Simulation summary

PET-OMAD-S (machine-learned potential) predicts that rhombohedral Al5B2P7 (R3m, No. 160) has a volume of 18 Å^3/atom. PBE+D3(BJ) predicts that orthorhombic Sn3VS8 (Pmm2, No. 25) has a volume of 20 Å^3/atom. DFT-PBEsol predicts that hexagonal AuZn (P6_3/mmc, No. 194) has a volume of 18 Å^3/atom. As measured, AuZn (Pm-3m) has a volume of 15.58 Å³/atom (diffraction). AM05 predicts that willemite-II Si3N4 has a volume of 10 Å^3/atom. As measured, Si3N4 (P63/m) has a volume of 10.39 Å³/atom (200 K, diffraction). PET-MAD-S 1.6+D3(BJ) (machine-learned potential) gives Cd5ZnS6 (R3) a volume of 24 Å^3/atom. r2SCAN+D3(BJ) predicts that trigonal VReSTe3 (P3m1, No. 156) (at 4 GPa) has a volume of 21 Å^3/atom. DFT-PBEsol gives cubic Ni3O4 (Fd-3m, No. 227) (at 8 GPa) a volume of 9 Å^3/atom. DFT-PBE predicts that monoclinic ordered Sn1.5Ge0.5SiN4 (Pm, No. 6) (-2% isotropic strain within the (001) plane) has a volume of 14 Å^3/atom. DFT-PBE gives InS (Pnnm) (+2.4% biaxial strain in the (100) plane) a volume of 26 Å^3/atom. Measurements on unstrained InS (Pnnm) find a volume of 23.29 Å³/atom (diffraction). LAK predicts that cubic Mg2Si has a volume of 21 Å^3/atom. In the lab, it shows a volume of 21.34 Å³/atom (diffraction). DFT-PBE gives WVSi2 (Pmm2) (+3.6% biaxial strain in the (010) plane) a volume of 15 Å^3/atom. DFT-PBE predicts that rhombohedral Mg4SnO5 (R-3m, No. 166) has a volume of 11 Å^3/atom. MACE-MPA-0 (machine-learned potential) predicts that monoclinic CoGeTe2 (C2/m, No. 12) has a volume of 22 Å^3/atom. PET-MAD-S 1.6 (machine-learned potential) gives monoclinic ordered In0.125Ga0.125Al0.75N (Pm, No. 6) (+1.2% [010] uniaxial strain) a volume of 11 Å^3/atom. DFT-PBEsol predicts that rhombohedral Pd3In2PCl (R3m, No. 160) has a volume of 19 Å^3/atom. PBE+D3(BJ) predicts that rhombohedral Mg2PI (R3m, No. 160) has a volume of 29 Å^3/atom. PET-OMat-S (machine-learned potential) predicts that tetragonal MnO2 (P4_2nm, No. 102) (-0.5% [110] uniaxial strain) has a volume of 10 Å^3/atom. Experiment gives unstrained MnO2 (P42/mnm) a volume of 9.21 Å³/atom (diffraction). DFT-PBE gives rhombohedral La2Au4AgAl (R-3m, No. 166) a volume of 23 Å^3/atom. optB88-vdW predicts that trigonal TaMoS2Se2 (P3m1, No. 156) has a volume of 21 Å^3/atom. r2SCAN+rVV10 predicts that orthorhombic Ta2O5 (Cmmm, No. 65) (-0.5% isotropic strain within the (100) plane) has a volume of 14 Å^3/atom. Experimentally, unstrained Ta2O5 (Pmmm) has a volume of 12.73 Å³/atom (diffraction). DFT-r2SCAN predicts that Ca3Pb (Pm-3m) (-1% biaxial strain in the (110) plane) has a volume of 32 Å^3/atom. DFT-PBE predicts that monoclinic La2YScO6 (Pm, No. 6) has a volume of 17 Å^3/atom. DFT (LDA) gives orthorhombic VNbS4 (Cmmm, No. 65) (at 2 GPa) a volume of 18 Å^3/atom. GFN1-xTB (tight binding) predicts that rhombohedral B6N5As (R32, No. 155) has a volume of 10 Å^3/atom. PET-OMat-S (machine-learned potential) gives rhombohedral InGaO3 (R-3, No. 148) (-4.5% [11-20] uniaxial strain) a volume of 11 Å^3/atom. Experiment gives unstrained InGaO3 (P63/mmc) a volume of 11.42 Å³/atom (diffraction). r2SCAN+rVV10 gives orthorhombic As (Cmce, No. 64) (at 0.5 GPa) (remark: doubtful: it relaxed to a cell whose proportions differ from the given one's by over 8%) a volume of 23 Å^3/atom. In the lab, As (Cmce) at ambient pressure shows a volume of 22.13 Å³/atom (diffraction). MEAM (force field) predicts that rhombohedral MnFe2Co (R-3m, No. 166) (+1% [11-20] uniaxial strain) has a volume of 12 Å^3/atom. MACE-MPA-0 (machine-learned potential) predicts that orthorhombic PtFe5 (Cmmm, No. 65) has a volume of 13 Å^3/atom. DFT-PBE predicts that hexagonal Mn6AlBSb (P-6, No. 174) (in the ferromagnetic phase) has a volume of 13 Å^3/atom. PET-OMat-S (machine-learned potential) predicts that monoclinic Ru2IrNi (P2/m, No. 10) (at 10 GPa) has a volume of 13 Å^3/atom. SevenNet-0 (machine-learned potential) predicts that tetragonal ordered Hf0.5Zr0.25Ti0.25Se2 (I-42m, No. 121) has a volume of 23 Å^3/atom. DFT-PBE gives trigonal YSc2N3 (P-3m1, No. 164) a volume of 13 Å^3/atom.